Calculated properties

When Zn₃CdMgS₅ [R3m] (+2% biaxial strain parallel to (0001)) is calculated with r²SCAN, the static k value is 8.7. We ran r2SCAN+D3(BJ) on solid hydrogen peroxide (HO) [P4₁2₁2] (+2.4% biaxial strain parallel to (110), zero out-of-plane strain) and found that its elastic strain energy is 1.381 meV atom⁻¹ and its ⟨σ_∥⟩ (tension positive) is 1.136 GPa. We ran r²SCAN on Hg₃MgS₂Se₂ [R3m] (lattice parameters set to MgCd₃S₂Se₂ values) (remark: without LO-TO splitting) and found that its maximum zone-center phonon frequency (no LO-TO splitting) is 307 1/cm. We ran r2SCAN+SOC on AlIn₃SbP₃ [Pmm2] (lattice parameters set to In₃AlAsP₃ values) and found that its computed lowest direct band-gap energy E_dir is 1.051 eV. We ran GGA-PBEsol on TiNbV4 [F-43m] and found that its V/N is 14.5 Å³/atom. We ran GGA-PBEsol on Zn₄CdSe₄Te [R3m] (+0.8% biaxial strain parallel to (11-20)) (remark: without LO-TO splitting) and found that its maximum zone-center phonon frequency (no LO-TO splitting) is 226 1/cm. We ran HSE on GaNiFeTa [I-4m2] and found that its density of electronic states g(E) within roughly 0.4 eV on either side of the Fermi level is 0.217 states/eV per atom, its spin polarisation of the electronic states near the Fermi level is 28.05 % and its largest local magnetic moment (spin contribution) is 1.798 μB. We ran MACE-MPA-0 (machine-learned potential) on Al₃NiAg₂Ti₂Hf [Amm2] and found that its G_H is 47.51 GPa, its Hill-averaged Young's modulus is 125.0 GPa, its polycrystalline Poisson's ratio ν (Hill average) is 0.315, its isotropic aggregate V_P is 4.987 km s⁻¹, its polycrystalline shear wave velocity is 2.591 km s⁻¹ and its Debye temperature from elastic constants is 339.7 K. We ran vdW-DF3-opt2 on Sn₂NaCsSb₂ [P-3m1] and found that its V/N is 34.6 Å³/atom. When KSrAs [F-43m] is calculated with SevenNet-l3i5 (machine-learned potential), the V/N is 37.2 Å³/atom. In experiments on CuAl0.5Ga0.5Se2 (alloy), the band gap is 2.21 eV (single crystal, 10 K, from A exciton series, wavelength-modulated reflectivity). We ran HSE on AlGaCu₂Se₄ [I-42m] and found that its computed energy gap is 1.37 eV. When NaCaLaH6 [P3] is calculated with HISS (remark: doubtful), the m_e* is 1.06 m_e. When TiHfSi [P4/nmm] (+0.8% axial strain in the [110] direction) is calculated with HISS, the V/N is 17.1 Å³/atom. We ran SOGGA on In₃Zn₃Ag₃TiZr₂ [Cmm2] and found that its density of electronic states g(E) within roughly 0.4 eV on either side of the Fermi level is 0.490 states/eV per atom and its excess enthalpy over a mechanical mixture of P4mm TiAgZnIn and P4mm ZrAgZnIn is 2.776 meV atom⁻¹. When In2Al4P3Sb3 [P3m1] is calculated with HSE, the V/N is 26.5 Å³/atom. When SnSi₃ [Imm2] (+0.8% axial strain in the [001] direction) is calculated with r²SCAN, the V/N is 23.5 Å³/atom. When FrAuS [Cmcm] is calculated with r²SCAN, the static k value is 8.2. In the lab, unstrained VLuO4 (I41/amd) shows a band gap of 3.79 eV (normal-incidence reflectance maximum). When scheelite-type VLuO₄ (-1.2% biaxial strain parallel to (110)) is calculated with HSE, the computed energy gap is 4.10 eV. When AlGaB₂P₄ [Amm2] (lattice parameters set to GaAlB₂As₄ values) is calculated with HSE, the mean nearest-neighbour distance is 2.213 Å and the mean P-site bond distance (CN = 4) is 2.276 Å. We ran GGA-PBEsol on Al₅GaN₆ [P31m] and found that its formation enthalpy is -1.37 eV atom⁻¹. We ran CHGNet 0.3.0 (machine-learned potential) on InZnY₂ [Fm-3m] (+0.5% biaxial strain parallel to (110)) and found that its elastic strain energy is 0.158 meV atom⁻¹ and its ⟨σ_∥⟩ (tension positive) is 0.193 GPa. We ran SevenNet-l3i5 (machine-learned potential) on NiRhCaSi₂ [I-4m2] (+1.2% axial strain in the [110] direction) and found that its elastic strain energy is 0.801 meV atom⁻¹ and its uniaxial stress σ (positive in tension) is 1.266 GPa. We ran r²SCAN on SnAuHf₆ [Pm-3] and found that its V/N is 20.8 Å³/atom. When CsSr₂NaCl₆ [R3] is calculated with PET-OMAD-S (machine-learned potential), the G_H is 7.30 GPa, the Hill-averaged Young's modulus is 19.60 GPa, the second-order elastic constant C11 is 30.73 GPa, the second-order elastic constant C12 is 16.29 GPa, the second-order elastic constant C13 is 16.64 GPa and the second-order elastic constant C33 is 26.25 GPa. We ran HSE on BiCuAg [C2/m] and found that its formation enthalpy is 0.10 eV atom⁻¹. When In₃P₂As [I-4m2] is calculated with GGA-PBEsol, the Debye temperature from elastic constants is 273.0 K. When Zn₂CdMgS₄ [P-42m] is calculated with HLE17, the computed energy gap is 3.15 eV. When CdV2O6 [C2/m] (on the lattice of ZnV2O6) is calculated with GGA-PBEsol, the computed energy gap is 2.40 eV. When GaNa₄I₂Cl₃ [Cm] is calculated with DD-r2SCANH, the computed energy gap is 5.44 eV. When AlBN₂ [R3m] (+1.5% shear, axes [1-100] and [0001]) is calculated with GGA-PBEsol, the elastic strain energy is 0.679 meV atom⁻¹ and the shear stress σ_s is 1.792 GPa. We ran GGA-PBEsol on Ca₂NaSbO [P4/mmm] and found that its V/N is 20.7 Å³/atom. We ran PBEsol on HSE06 bands+SOC on ZnCdMgS₃ [P3m1] (-2.4% biaxial strain parallel to (0001)) and found that its isotropically averaged electron mobility μ_e at 300 K is 317.6 cm²/(V s), its electron mobility μ_n (avg. in strained plane, T = 300 K) is 303.7 cm²/(V s), its electron mobility perpendicular to the strained plane at 300 K is 345.5 cm²/(V s), its μ_h (300 K, directional average) is 16.34 cm²/(V s), its mean μ_p within the strained plane at T = 300 K is 23.97 cm²/(V s) and its out-of-plane hole mobility at 300 K (normal to the strain plane) is 1.091 cm²/(V s).